First-principles data

Compound, Symmetry, Case, Theory, Calculated band gap [eV], experiment
Sc₂SeP, "P6₃/mmc, No. 194", -, HSE06, 0.00, -
Cu₄Sn, "I4/m, No. 87", +0.8% biaxial strain in the (001) plane, HSE06, 0.00, -
La3Te2S, P-3m1, at 2 GPa, HSE06, 0.00, -
AuSb, P63/mmc, -, LAK, 0.00, -
zircon-type YVO₄, -, +4.5% shear strain between [001] and [100], HSE06, 4.57, "unstrained YVO4 (zircon, I41/amd): band gap 3.8 eV (single crystal, optical absorption and reflectance)"
LaZnGe, P4/nmm, -, r2SCAN, 0.00, -
InGa₃P₂Sb₂, "R3m, No. 160", -, SOGGA, 0.00, -
MgHg₅Se₄Te₂, "P3m1, No. 156", "+2% biaxial strain in the (0001) plane, other dimensions held", LC-ωPBE, 4.14, -
Si₃GeO₈, "Cc, No. 9", -, HSE06, 6.82, -
CaCuSi₃, "I4mm, No. 107", on the lattice of CaPtSi3, HSE06, 0.00, -
ZnSnSb₂, "I4̄2d, No. 122", -, LDA (VWN), 0.00, band gap 0.4 eV
MgSiPBi, "I2₁2₁2₁, No. 24", -, GW (G₀W₀@r²SCAN), 0.94, -
L12 Ni3Fe, Pm-3m, -1.2% biaxial strain in the (001) plane, HSE06, 0.00, -
CdZn₃S₂Se₂, "R3m, No. 160", -, evGW@r²SCAN, 2.18, -
MoZnAl2, I4/mmm, -, HSE06, 0.00, -
Ba2CaSe3, P-3m1, -, LDA, 1.55, -
Pb3ZnSn2S6, C2/m, on the lattice of Pb3CdSn2S6, HISS+SOC, 0.76, -
Ca₆ZrSe₈, "Fm3̄m, No. 225", at 4 GPa, HSE06, 2.37, -
GaAl2BP4, Pm, -, HSE06, 1.65, -
21R-SiC, -, +3.6% uniaxial strain along [1-100], TASK, 2.26, "unstrained SiC (21R, R3m): band gap 2.85 eV"
SnGe₃O₆, "R3, No. 146", -, HSE06, 3.94, -
SiP, "R3̄m, No. 166", -, HISS+SOC, 1.29, SiP (Cmc21): band gap 1.71 eV
YScGe2O7, C2, -, HSE06, 5.95, -
BaCaTe2, R3m, -, AK13, 3.02, -